Computed values

OSeTiZr (space group #187); MACE-MPA-0 (machine-learned potential); mean atomic volume 15.0 A^3/atom
BrCaCsI₃Rb (space group #44); DFT-PBEsol; theoretical band-gap energy 3.82 eV
La3AuGa2 (space group P4/mmm), -2.25% biaxial strain in the (001) plane; DFT (LDA); theoretical band-gap energy 0.00 eV
GeSi5 (space group I-4m2), -3% uniaxial strain along [110], other dimensions held; PET-OMat-S (machine-learned potential); E_strained − E_unstrained 8.412 meV atom⁻¹; uniaxial stress σ (positive in tension) -4.342 GPa
NaCaLaF6 (space group P3); vdW-DF; mean atomic volume 14.1 A^3/atom
Br₅CaClPb₂ (space group #8); r²SCAN50; theoretical band-gap energy 6.56 eV
Ag₂HgS₄Sn (space group #121); DFT-r2SCAN; hole effective mass (harmonic mean over directions) 0.178 m0
GaGeLaRh₂ (space group #107); DFT-PBEsol; D(E) averaged from about 0.2 eV below to about 0.2 eV above EF 0.496 states/eV per atom; GH 63.09 GPa; aggregate Young's modulus Y (VRH) 162.1 GPa; C11 201.3 GPa; C12 100.7 GPa; C13 87.71 GPa
ordered Hg₀.₅Zn₀.₅S₀.₅Se₀.₅ (space group #156), +3% equibiaxial strain in (0001); DFT-PBEsol; mean atomic volume 24.6 A^3/atom
Cu2Sb-type MnAlGe (space group P4/nmm), +1% biaxial strain in the (110) plane; DFT-r2SCAN; D(E) averaged from about 0.2 eV below to about 0.2 eV above EF 0.340 states/eV per atom; spin polarisation near the Fermi level 46.88 %; largest on-site spin moment 2.663 μ_B; E_strained − E_unstrained 2.732 meV atom⁻¹; mean in-plane normal stress in the tension-positive convention 2.672 GPa; vs measured: unstrained MnAlGe (P4/nmm): ordered moment = 1.4 μB (powder, for Mn, neutron diffraction)
AgCuAl2Te4 (space group I-4), +3% biaxial strain in the (100) plane; CAM-B3LYP; theoretical band-gap energy 4.29 eV
ThCr2Si2-type Co₂Si₂Sr; DFT-r2SCAN; unit-cell edge length a 3.904 Å; c lattice constant 10.86 Å; density 5.252 g cm⁻³; mean distance to the closest neighbouring atom 2.432 Å; minimum distance from Sr to its nearest neighbors 3.197 Å; maximum first-shell bond length around strontium 3.343 Å; vs measured: a = 3.974 Å (powder X-ray diffraction)